Computed values

When PtPdSc₂ in P4/mmm is calculated with r2SCAN, for the best-conducting or the mean polarisation (remark: above a zero of ε1 at 2.63 eV that is too damped to count), the lowest plasmon energy for the electric field along the most conductive direction or averaged over directions is 11.14 eV.

We ran r2SCAN+U on VFePb₂O₆ in I4mm and found that its E_f is -1.79 eV atom⁻¹.

We ran r2SCAN on KAgTe2 in P4/mbm and found that its maximum eigenvalue of the hole effective-mass tensor is 1.62 mₑ, its hole density-of-states effective mass is 3.16 mₑ, its splitting between the top two valence bands at the VBM is 0.00 eV, its closest approach in energy of the top valence band to the next lower band around the VBM is 0.00 eV, its e–h directional contrast is 10.5 and its average effective mass of the heavier carrier is 0.93 mₑ.

When Ti₃Sr₂Ba₂GeO₁₂ in R-3m is calculated with r2SCAN (remark: without LO-TO splitting), the highest phonon wavenumber at q = 0 (without LO–TO splitting) is 854 cm⁻¹.

We ran r2SCAN, averaged at 300 K on AsP in Cmc21 and found that its average hole effective mass is 0.32 mₑ.

When LiMgIn2 in F-43m is calculated with PBEsol, the crystallographic density D_x is 4.93 g/cm^3 and the total density of states (TDOS) at E_F is 0.49 per eV per atom.

We ran r2SCAN+rVV10 on SnZn₅La₂ in Cmcm and found that its E_f is -0.52 eV atom⁻¹.

We ran r2SCAN on SrP₃ in C2/m and found that its m*_DOS,e is 0.57 mₑ, its minimum directional electron effective mass is 0.21 mₑ, its heaviest principal electron mass is 1.34 mₑ, its vertical energy gap from the conduction band edge to the next band up is 0.81 eV, its hole density-of-states effective mass is 1.92 mₑ and its lowest hole effective mass in any crystal direction is 0.25 mₑ.

We ran a learned potential, Reuss's bound at 300 K, on a structure that the potential relaxed and DFT didn't on Zn₃Cd₁₄Y₂ in R-3m and found that its Reuss-averaged bulk modulus B_R at 300 K (ML potential) is 66.7 GPa.

We ran r2SCAN on CsYO2 in P63/mmc and found that its average volume per atom is 18.5 Å3/atom.

When Pb₂ReC₅N₅ in Imm2 is calculated with r2SCAN+rVV10, the E_f is 0.27 eV atom⁻¹.

When Au₂PtCs₃ in P6₃/mmc is calculated with PBEsol, the average volume per atom is 36.6 Å3/atom.

We ran r2SCAN+rVV10 on PbLiCl₃ in R3c and found that its crystallographic density D_x is 4.50 g/cm^3, its energy relative to the most stable decomposition products is 36 meV/atom and its cohesive energy is 3.42 eV atom⁻¹.

When M'-TaLuO₄ is calculated with r2SCAN, the electronic dielectric constant is 4.40, the lowest Γ-point optical vibrational wavenumber is 93 cm⁻¹ and the highest Γ-point phonon frequency including LO–TO splitting is 829 cm⁻¹. Experiment gives it an electronic permittivity of 4.18 (M'-type fergusonite, P2/a, ceramic, 300 K, infrared reflectivity fit).

We ran r2SCAN on Hf₃GeO₈ in P1 and found that its maximum thickness-extensional electromechanical coupling k_t² is 5.8 %, its maximum longitudinal piezoelectric coefficient d_33 is 11.0 pC/N, its highest longitudinal piezoelectric stress constant is 1.75 C/m², its highest e31,f of a substrate-clamped film is 2.07 C/m², its highest longitudinal piezoelectric g constant is 68.2 mV m/N and its max. harvester FoM e31,f²/ε is 27.8 GPa.

When Zn₃Ag in P6₃/mmc is calculated with PBEsol, the isochoric thermal pressure coefficient γ_V at 300 K calculated with PBEsol is 6.87 MPa/K and the PBEsol product Bα_L² of bulk modulus and squared mean linear expansivity at 300 K is 47.3 J/(m³ K²).

We ran PBEsol on Zr₂CO in R-3m and found that its resistivity of a square wire of width 8 nm at 300 K is 22.4 micro-ohm cm.

When MoSe2S2 in R-3 is calculated with r2SCAN, the average volume per atom is 24.3 Å3/atom.

When Rh₂Ca in Fd-3m is calculated with phonons alone in r2SCAN, at 300 K, the electron mean free path λ at 300 K (r2SCAN) is 2.1 nm.

When KBr₃ in R-3m is calculated with r2SCAN+rVV10, the crystallographic density D_x is 3.65 g/cm^3, the energy relative to the most stable decomposition products is 55 meV/atom and the cohesive energy is 2.32 eV atom⁻¹.

When NaTlBi2S4 in P2/m is calculated with r2SCAN+rVV10, the crystallographic density D_x is 6.33 g/cm^3, the energy relative to the most stable decomposition products is 21 meV/atom and the cohesive energy is 3.29 eV atom⁻¹.

When BaAlBO₃F₂ in P-62c is calculated with HSE06, the theoretical direct band gap is 8.40 eV. Experiment gives it an optical gap of 7.52 eV (UV absorption edge).

We ran a symmetry test for piezoelectricity on Sr₂H₃Br in P-3m1 and found that its absolute c-axis piezoelectric strain coefficient d_33 is 0.0 pC/N, its maximum thickness-extensional electromechanical coupling k_t² is 0.0 %, its maximum longitudinal piezoelectric coefficient d_33 is 0.0 pC/N, its highest longitudinal piezoelectric stress constant is 0.00 C/m², its highest e31,f of a substrate-clamped film is 0.00 C/m² and its highest longitudinal piezoelectric g constant is 0 mV m/N.

When Pd₂LiH in P-3m1 (wavelength: 633, thickness: 10) is calculated with r2SCAN, the lowest plasma energy ħω_p over all polarisations is 4.52 eV, the spectral reflectance at 633 nm is 53 %, the localised surface plasmon Q factor (−ε_1/ε_2) for 633 nm light is 0.34, the perceptual lightness L* is 76, the CIE a* is 3 and the b* (yellowness/blueness) is 1.

We ran HSE06 on CdHg₂BrF₅ in P3m1 and found that its theoretical VBM–CBM gap is 1.56 eV.

We ran optB86b-vdW on BaTeO₃ in R3m and found that its average volume per atom is 17.0 Å3/atom. Measurements on BaTeO3 (P21/m) find a volume of 18.76 Å³/atom (diffraction).

When NaTmHg2Tl4 in P4/mmm is calculated with r2SCAN, the crystallographic density D_x is 11.48 g/cm^3, the energy relative to the most stable decomposition products is 67 meV/atom and the total density of states (TDOS) at E_F is 0.45 per eV per atom.

We ran r2SCAN+rVV10 on NbBa₂SbO₆ in R3 and found that its average volume per atom is 15.9 Å3/atom.

When Na3AlF6 in R-3 is calculated with HSE06, the theoretical direct band gap is 9.29 eV.

We ran r2SCAN on ZrCuCsTe₃ in Cmcm and found that its E_f is -0.98 eV atom⁻¹.

When Rb₂O₂ in Immm is calculated with HSE06, the theoretical VBM–CBM gap is 3.47 eV.

When CdHg₂Li in Cmcm is calculated with PBEsol, at 300 K with vibrations, the V(300 K) from PBEsol including phonons is 20.08 Å3/atom.